Computed values

Task: estimate the MACE-MPA-0 (machine-learned potential) result for Cd<sub>4</sub>S<sub>3</sub>Se [No. 25].
Answer: minimum optical phonon frequency ω<sub>min</sub> at the Γ point (imaginary modes negative) 37.55 cm⁻¹

Task: estimate the LDA result for In<sub>2</sub>AlNSb<sub>2</sub> [No. 119].
Answer: minimum optical phonon frequency ω<sub>min</sub> at the Γ point (imaginary modes negative) 35.34 cm⁻¹

Task: estimate the r2SCAN result for a 2D form of ThTe<sub>2</sub>I<sub>2</sub> (remark: without LO-TO splitting).
Answer: highest phonon wavenumber at q = 0 (without LO–TO splitting) 210 cm⁻¹

Q: What does PBEsol give for Ti<sub>4</sub>C<sub>3</sub>N [No. 221] (on the lattice of Zr4C3N)?
A: The mean NN distance is 2.320 Å and the average distance from the Ti site to its 6 nearest neighbors is 2.320 Å.

Task: estimate the WC result for In<sub>7</sub>P<sub>5</sub>As<sub>2</sub> [No. 160] (+2.4% uniaxial strain along [0001], other dimensions held) (remark: doubtful: the gap is so narrow that the bands may be crossed or inverted).
Answer: calculated minimum vertical band gap 0.024 eV

Task: estimate the vdW-DF2 result for TaReS<sub>2</sub>Se<sub>2</sub> [No. 156] (remark: doubtful: it includes the strain energy of another functional's geometry).
Answer: formation energy per atom -0.5 eV atom⁻¹

Task: estimate the PBEsol result for CdB<sub>2</sub>HfO<sub>6</sub> [No. 148] (+2.4% biaxial strain in the (0001) plane).
Answer: lattice constant a 5.018 Å, length of lattice vector c 15.13 Å, D<sub>calc</sub> 6.167 g/cm^3, mean NN distance 1.556 Å, shortest Cd–neighbor distance in the first coordination shell 2.361 Å and maximum distance from Cd to its first-shell neighbors 2.361 Å

Q: What does PBEsol give for Sr2CuTl2O6 [Cmce] (-1.6% uniaxial strain along [010])?
A: The V/N is 14 Å³ per atom.

In the lab, ThIr (Cmcm) shows a Debye temperature of 176.6 K (orthorhombic, calorimetric, relaxation calorimetry).
Task: estimate the PBEsol result for ThIr [No. 63].
Answer: aggregate shear-wave velocity V<sub>S</sub> 1.251 km/s and Debye temperature from elastic constants 149.3 K

Q: What does PBEsol give for TaVSe<sub>5</sub> [No. 107] (at 2 GPa)?
A: The relative volume change is -4.356 %.

Task: estimate the LAK result for gamma′-Fe<sub>4</sub>C.
Answer: net magnetic moment μ 2.1 Bohr magnetons per atom

Task: estimate the B3LYP+D3(BJ) result for HfSiO<sub>4</sub> [No. 4] (-1% biaxial strain in the (001) plane).
Answer: calculated minimum vertical band gap 6.566 eV

Task: estimate the r2SCAN result for Cd2HgF6 [P-3m1] (-1.5% biaxial strain in the (0001) plane).
Answer: strain perpendicular to the (0001) plane 2.184 %

Task: estimate the PBE+D3 result for CaGa<sub>2</sub>P<sub>2</sub> [No. 194].
Answer: V/N 21 Å³ per atom

Task: estimate the PET-MAD-S 1.6 (machine-learned potential) result for MgCd<sub>2</sub>HgTe<sub>4</sub> [No. 38].
Answer: V/N 35 Å³ per atom

Experiment gives unstrained NbP (non-centrosymmetric tetragonal, I41md) a band gap of 0 eV (metallic, no gap).
Q: What does PBE give for NbP [No. 109] (-2% biaxial strain in the (110) plane)?
A: The calculated band-gap energy is 0.0 eV.

As measured, HgIn2Se4 (I-4) has a band gap of 1.58 eV (experimental column of Table 2).
Task: estimate the HSE06@PBE result for HgIn<sub>2</sub>Se<sub>4</sub> [No. 39].
Answer: calculated minimum vertical band gap 1.075 eV

Q: What does LDA give for YAlN<sub>2</sub> [No. 166] (remark: without LO-TO splitting)?
A: The highest phonon wavenumber at q = 0 (without LO–TO splitting) is 634 cm⁻¹.

Q: What does PBE give for Cd<sub>3</sub>ZnSe<sub>3</sub>Te [No. 156]?
A: The direction-averaged hole mass m<sub>h</sub> (harmonic mean) is 0.209 m0.

Q: What does PBEsol give for antiperovskite MnFe<sub>3</sub>N (-1% uniaxial strain along [110])?
A: The net magnetic moment μ is 1.9 Bohr magnetons per atom.

Q: What does PBEsol give for La<sub>2</sub>FeGaO<sub>6</sub> [No. 148] (remark: doubtful: it includes the strain energy of another functional's geometry)?
A: The formation energy per atom is -2.6 eV atom⁻¹.

Task: estimate the PBE result for L10 PdPt [No. 123] (remark: without LO-TO splitting).
Answer: highest phonon wavenumber at q = 0 (without LO–TO splitting) 200 cm⁻¹

Q: What does LAK give for InGaAlP3 [P3m1] (-2% biaxial strain in the (0001) plane)?
A: The calculated minimum vertical band gap is 1.999 eV.

Q: What does PBE give for CoMgF<sub>4</sub> [No. 65]?
A: The formation energy per atom is -2.6 eV atom⁻¹.

Task: estimate the MACE-MPA-0+D3(BJ) (machine-learned potential) result for SnAl<sub>2</sub>HfO<sub>6</sub> [No. 123].
Answer: formation energy per atom -2.7 eV atom⁻¹

Q: What does PBE give for PbCaHf<sub>2</sub>O<sub>6</sub> [No. 121]?
A: The calculated minimum vertical band gap is 3.400 eV.

Experimentally, unstrained SnSe2 (P-3m1) has a band gap of 1.21 eV (300 K, piezoreflectance).
Q: What does LDA give for SnSe<sub>2</sub> [No. 122] (on the lattice of GeSe2)?
A: The calculated band-gap energy is 0.9 eV.

When unstrained CrNiAs (P-62m) is measured, the ordered moment is 1.25 μB (powder, for Cr, neutron diffraction).
Task: estimate the PBE result for CrNiAs [No. 189] (-3.6% biaxial strain in the (0001) plane).
Answer: spin polarisation in the vicinity of the Fermi level 47.08 %, largest local spin magnetic moment μ<sub>spin</sub> 2.610 Bohr magnetons and mean in-plane normal stress in the tension-positive convention -7.908 GPa

Task: estimate the LDA result for In4Ga4SSe7 [P3m1].
Answer: V/N 25 Å³ per atom

Task: estimate the SevenNet-l3i5 (machine-learned potential) result for Cu<sub>2</sub>NbN<sub>2</sub>Br [No. 187] (remark: without LO-TO splitting).
Answer: highest phonon wavenumber at q = 0 (without LO–TO splitting) 497 cm⁻¹

Q: What does PBE give for Li<sub>2</sub>PdO<sub>2</sub> [No. 71] (remark: without LO-TO splitting)?
A: The highest phonon wavenumber at q = 0 (without LO–TO splitting) is 594 cm⁻¹.

Task: estimate the LDA result for Ni3Si5Sb [P3m1].
Answer: calculated band-gap energy 0.0 eV